| Crystal | Space group | measured | Functional | Sound velocity, longitudinal [km/s] | Transverse acoustic velocity [km/s] | Debye temperature TD [K] |
|---|---|---|---|---|---|---|
| hexagonal YAuGe | P6₃mc, No. 186 | Debye temperature = 289 K (calorimetric, T^3 term of the low-temperature specific heat) | BLYP | 3.73 | 1.96 | 231 |